Computed values

At the PET-OMat-S (machine-learned potential) level, Ge₃O₈Si (Immm, no. 71) ((001) plane strained biaxially by -2%) shows a volume of 9 Å³/atom. According to PET-OMAD-S (machine-learned potential), AlN₂Sc (P4/mmm, no. 123) has a volume of 10 Å³/atom. According to HSE06, S₂Se₃Zn₅ (I4̄m2, no. 119) ((100) biaxial strain, ε_∥ = +1.5%, ε_⊥ = 0) has a theoretical band gap of 2.4 eV. Experimentally, ZnS0.4Se0.6 (alloy, F-43m) has a band gap of 2.83 eV (film, optical transmittance). According to PBE+SOC, L21 Au₂InLu has a theoretical band gap of 0.0 eV. At the GLLB-SC level, a sheet of GeBiInTe4 (-0.5% biaxial strain in its plane) shows an average electron effective mass of 0.27 m_0. According to PBEsol, GaInN₄Y₂ (Cm, no. 8) has a theoretical band gap of 0.8 eV. According to PBEsol, TaPbS2 (P63/mmc) (-2.4% biaxial strain in the (0001) plane, other dimensions held) (remark: doubtful) has a mean density of states in a window of roughly ±0.2 eV centred on E_F of 0.346 states/eV per atom. According to PET-MAD-S 1.6 (machine-learned potential), Ge₂O₆Sn (C2/c, no. 15) ((001) plane strained biaxially by +1%) has a frequency of the lowest Γ-point optical mode (negative values denote imaginary frequencies) of 79.45 1/cm. At the r2SCAN level, η-AuSn₄ (Ccce, no. 68) ((001) plane strained biaxially by -0.5%) shows a volume of 25 Å³/atom. In experiments on unstrained AuSn4 (Aea2), the volume is 24.84 Å³/atom (diffraction). According to GW (G0W0 from PBE), BaO₃Ti (Amm2, no. 38) ((010) plane strained biaxially by +1.5%) has a theoretical band gap of 3.7 eV. When unstrained BaO3Ti (tetragonal, P4mm) is measured, the band gap is 3.2 eV. According to PBE, a sheet of GeBi2Te4 (remark: doubtful) has an ionization potential of 5.3 eV. According to LDA, S₃W (P4̄2₁m, no. 113) has an average electron effective mass of 1.75 m_0. At the LDA level, Se (P3₁21, no. 152) shows a c33 of 117.0 GPa, a c44 of 49.40 GPa and a Hill-averaged Poisson ratio of 0.225. When it is measured, the C33 is 76.1 GPa (trigonal, single crystal, 298 K), the C44 is 14.9 GPa (hexagonal, single crystal, 300 K) and the Poisson's ratio is 0.27. At the PBE level, HfO₈TiZr₂ (Pmm2, no. 25) (remark: doubtful: it includes the strain energy of another functional's geometry) shows a formation energy per atom of -3.3 eV per atom. According to PBE+D3, CdIn₄O₈Zn (F4̄3m, no. 216) ((110) plane strained biaxially by +2%) has a theoretical band gap of 1.0 eV. According to PET-OMat-S+D3(BJ) (machine-learned potential), Au₂S₄W (P4̄2m, no. 111) (uniaxial [110] strain of -1.5%) has a strain-induced change in total energy of 0.688 meV atom⁻¹ and an axial stress under uniaxial loading (tensile positive) of -0.547 GPa. According to SCAN, Ba₂O₆RuSn (P4/mmm, no. 123) (remark: doubtful: it includes the strain energy of another functional's geometry) has a formation energy per atom of -2.2 eV per atom. According to HSE06+D3(BJ), Cd₄S₆Si (Cc, no. 9) (+5.4% shear, axes [010] and [100]) has a theoretical E_g (direct) of 2.604 eV. In the lab, unstrained Cd4S6Si (monoclinic, Cc) shows a band gap of 2.75 eV. At the r2SCAN level, O₈Pb₃Ta₂ (C2, no. 5) (remark: doubtful: it includes the strain energy of another functional's geometry) shows a formation energy per atom of -2.2 eV per atom. At the r2SCAN level, RuAg (P4/mmm) shows a mean density of states in a window of roughly ±0.2 eV centred on E_F of 0.705 states/eV per atom, a Fermi velocity averaged over the Fermi surface of 5.155 10⁵ m/s and a spin polarisation near the Fermi level of 8.45 %. According to PBEsol, Ge₂HfTi (Pmma, no. 51) has a mean density of states in a window of roughly ±0.2 eV centred on E_F of 0.484 states/eV per atom. According to GW (G0W0 from PBE), luzonite-type AlAs₄Ga₃ (at 6 GPa) has a theoretical E_g (direct) of 1.686 eV. In the lab, Ga0.75Al0.25As (alloy, F-43m) shows a band gap of 1.81 eV (film, 300 K, direct, reflectivity). According to PET-OMat-S (machine-learned potential), Au₄ScY₃ (Im3̄m, no. 229) has a bulk modulus B_0 of 86 GPa. At the LDA level, ScIn3N4 (Pm-3m) (-2.4% uniaxial strain along [111]) (remark: doubtful: the gap is so narrow that the bands may be crossed or inverted) shows a theoretical band gap of 0.0 eV. At the PBE level, GeSi13 (R3m) shows a formation energy per atom of 0.0 eV per atom. According to SevenNet-0 (machine-learned potential), Al₆N₅Sb (P3m1, no. 156) has a frequency of the lowest Γ-point optical mode (negative values denote imaginary frequencies) of 20.12 1/cm. At the r2SCAN+rVV10 level, alpha-OPb (P4/nmm, no. 129) (remark: without LO-TO splitting) shows a highest optical phonon frequency at Γ of 421 1/cm. According to PBEsol, AgBrNiP (R3m, no. 160) has a volume of 18 Å³/atom. At the PBE level, N₆Nb₅ (P6₃/mcm, no. 193) (remark: doubtful: it includes the strain energy of another functional's geometry) shows a formation energy per atom of -1.1 eV per atom. According to Stillinger-Weber (force field), 18R-SZn has a volume of 20 Å³/atom. Experimentally, SZn (16-layer polytype, P63mc) has a volume of 19.78 Å³/atom (diffraction). At the LDA level, Se₂SnTeZn₂ (P3m1, no. 156) (remark: doubtful: it relaxed to a cell whose proportions differ from the given one's by over 8%) shows a mean density of states in a window of roughly ±0.2 eV centred on E_F of 0.171 states/eV per atom. At the r2SCAN+rVV10 level, LiB (P63/mmc) shows a mean density of states in a window of roughly ±0.2 eV centred on E_F of 0.142 states/eV per atom.